{"formula": "Bi2Sb2Se3Te3", "sg": "#8", "case": "isolated sheet, 1-layer slab", "xc": "PBE+D3(BJ)", "remark": "doubtful", "CBM depth below vacuum [eV]": 4.74}
{"formula": "WMoSe4 (tungsten molybdenum selenide)", "sg": "#51", "case": "isolated sheet, layer count 3", "xc": "HSE06@PBE", "CBM depth below vacuum [eV]": 3.64}
{"formula": "(1 1 0) zinc-blende GaP surface", "sg": "#216", "case": "slab thickness = 9.7 Å", "xc": "GGA-PBE", "CBM depth below vacuum [eV]": 4.29, "measured": "electron affinity = 3.74 eV ((110) face, photoemission ionisation energy less the band gap)"}
{"formula": "(1 0 0) Cd2ZnS2Se surface", "sg": "#119", "case": "slab thickness = 6.1 Å", "xc": "HSE06@PBE", "CBM depth below vacuum [eV]": 3.75}
{"formula": "AuGaTe2 (gold gallium telluride)", "sg": "#156", "case": "(11-20) facet, slab thickness = 6.6 Å", "xc": "DFT-LDA", "CBM depth below vacuum [eV]": 4.94}
{"formula": "alpha-SnO", "sg": "P4/nmm", "case": "sheet, 5 layers", "xc": "r2SCAN+D3(BJ)", "CBM depth below vacuum [eV]": 4.02, "measured": "SnO (P4/nmm): electron affinity = 3.8 eV (printed film about 4 nm thick, UPS)"}
{"formula": "W3S4Se2", "sg": "#8", "case": "isolated sheet, layer count 2", "xc": "GGA-PBE", "remark": "doubtful", "CBM depth below vacuum [eV]": 4.48}
{"formula": "bulk Janus 3R-MoSSe", "case": "isolated sheet, layer count 2", "xc": "PBE+D3(BJ)", "remark": "doubtful", "CBM depth below vacuum [eV]": 4.91}
{"formula": "GeP", "case": "isolated sheet", "xc": "r²SCAN", "CBM depth below vacuum [eV]": 4.00}
{"formula": "(11-20) SnSiGe2 surface", "sg": "#156", "case": "d_slab = 6.2 Å, hydrogen termination", "xc": "r²SCAN", "CBM depth below vacuum [eV]": 3.07}
{"formula": "(10-10) 4H-SiC surface", "case": "d_slab = 8.0 Å, hydrogen termination", "xc": "GGA-PBEsol", "CBM depth below vacuum [eV]": 2.37}
{"formula": "Rh2S3", "sg": "R-3c", "case": "(0001) surface, 7.9 Å film", "xc": "GGA-PBEsol", "CBM depth below vacuum [eV]": 4.98}
{"formula": "(10-10) wurtzite AlN surface", "sg": "#186", "case": "slab thickness = 10.8 Å", "xc": "PBEsol+D3(BJ)", "CBM depth below vacuum [eV]": 3.01, "measured": "AlN (wurtzite, P63mc): electron affinity = 1.9 eV (298 K)"}
{"formula": "Sn3GeC4", "case": "sheet", "xc": "GGA-PBE", "CBM depth below vacuum [eV]": 3.29}
{"formula": "Janus PtSSe", "case": "isolated sheet, layer count 2", "xc": "rev-vdW-DF2", "remark": "doubtful", "CBM depth below vacuum [eV]": 5.28}
{"formula": "InTe", "sg": "I4/mcm", "case": "(101) surface, 5.4 Å film", "xc": "WC", "CBM depth below vacuum [eV]": 4.03}